Compound & Space group & System & Functional & Remark & Result & experiment \\
\hline
rock-salt AlN & - & -2% uniaxial deformation along [110] & HSE12 & doubtful & electron band mass 0.35 m_e & - \\
Ta2VMo5 & I4/mmm & - & PET-MAD-S 1.6 (machine-learned potential) & - & incompressibility 176 GPa & - \\
Ni₂Se₃S & C2/m & C2/m chemical order, 29% hetero-pairs & r2SCAN+D3(BJ) & - & crystallographic density Dx 6.229 g/cm³; mean nearest-neighbour distance 2.330 Å; lattice parameter a 11.50 Å; unit cell dimension b 3.495 Å; length of lattice vector c 11.43 Å; conventional-cell β 116.3 ° & - \\
C8H4N2 & P21/c & - & HLE17 & - & calculated lowest direct bandgap 3.594 eV & - \\
KNaTa₂O₆ (potassium sodium tantalum oxide) & Amm2 & biaxially strained by +3% in the (001) plane & GGA-PBEsol & - & strain energy Es 25.28 meV atom⁻¹; mean biaxial stress (tension positive) 10.54 GPa & - \\
FeSc₂Si₂ (iron scandium silicide) & Immm & - & GGA-PBEsol & - & ΔEf -0.8 eV atom⁻¹ & - \\
BaSrHgPb intermetallic & F4̄3m & - & GGA-PBEsol & - & incompressibility 31 GPa & - \\
Pt6Mn5Fe & C2/m & - & GGA-PBEsol & doubtful & ΔEf -0.2 eV atom⁻¹ & - \\
HfSnO₄ (hafnium tin oxide) & Pm & - & HSE & doubtful: the cells may differ in a second way, such as a distortion that only some of them made, so their differences needn't come from the stated change & calculated band gap Eg 3.7 eV & - \\
HfNb₂Pd₁₅Si₃ (hafnium niobium palladium silicide) & Cmmm & +0.8% uniaxial deformation along [010] & PET-OMAD-S (machine-learned potential) & - & strain energy Es 0.641 meV atom⁻¹; σ (uniaxial, tension positive) 1.708 GPa & - \\
VSn₂Se₆ (vanadium tin selenide) & C2/m & +3% strain along the [010] axis, no transverse cell relaxation & rev-vdW-DF2 & - & magnetic moment per atom 0.1 μB per atom & - \\
ScPb₂TaO₆ (scandium lead tantalum oxide) & P2₁/c & - & HSE & - & minimum pair distance r_min around Pb sites 2.560 Å & - \\
Co₂Al₂Si (cobalt aluminum silicide) & P3̄m1 & - & HSE & - & incompressibility 180 GPa & - \\
TiRhCoPb intermetallic & F4̄3m & - & LDA & not the ground state & electronic DOS in a window of about ±0.2 eV centered on the Fermi energy 1.063 states/eV per atom; average Fermi velocity 1.722 10⁵ m/s; spin polarization near the Fermi level -22.99 %; highest spin magnetic moment among all atomic sites 1.051 μ_B & - \\
CaRh₃Sn₂ intermetallic & P6/mmm & - & r2SCAN+SOC & - & ΔEf -0.6 eV atom⁻¹ & - \\
HfAl2F8 & C2/m & - & r²SCAN & - & G_Hill 20.83 GPa; VRH-averaged elastic modulus E 55.84 GPa; Poisson's ratio (Hill) 0.340; polycrystalline longitudinal sound velocity 4.420 km/s; transverse sound velocity vt of the polycrystalline aggregate 2.175 km/s & - \\
KS (potassium sulfide) & P6̄2m & - & optB88-vdW & - & atomic volume 30 Å³/atom & - \\
MnCoFe₂Ni₂ intermetallic & P2/m & at the lattice parameters of MnCoPt₂Ni₂ & GGA-PBEsol & - & mean nearest-neighbour distance 2.550 Å; average Fe-site bond length (12 nearest neighbors) 2.597 Å & - \\
C₅RuSe₅ & C2/c & - & r²SCAN & doubtful: it includes the strain energy of another functional's geometry & ΔEf 1.0 eV atom⁻¹ & - \\
Ca2PtAu & Amm2 & - & r²SCAN & - & lattice parameter a 4.477 Å; unit cell dimension b 3.955 Å; length of lattice vector c 10.79 Å; crystallographic density Dx 8.211 g/cm³; mean nearest-neighbour distance 2.919 Å; minimum first-shell coordination distance d_min of Ca 3.015 Å & - \\
BaNiPdP₄ (barium nickel palladium phosphide) & I4̄m2 & -1.5% strain along the [100] axis, no transverse cell relaxation & GGA-PBEsol & - & electronic DOS in a window of about ±0.2 eV centered on the Fermi energy 0.350 states/eV per atom; strain energy Es 1.709 meV atom⁻¹; σ (uniaxial, tension positive) -1.974 GPa & - \\
SrAu2Ga2 & P4/nmm & at 1 GPa & LDA & - & atomic volume 20 Å³/atom & - \\
LiNbO₂ (lithium niobium oxide) & P6₃/mmc & - & GGA-PBEsol & doubtful & electron band mass 1.69 m_e & - \\
α-MnSO₄ & - & -3.6% equibiaxial strain in (001), other strain components zero & HSEsol & - & highest spin magnetic moment among all atomic sites 4.615 μ_B & unstrained MnSO4 (Cmcm): ordered moment 4.8 μB (for Mn, 4.2 K, neutron powder diffraction) \\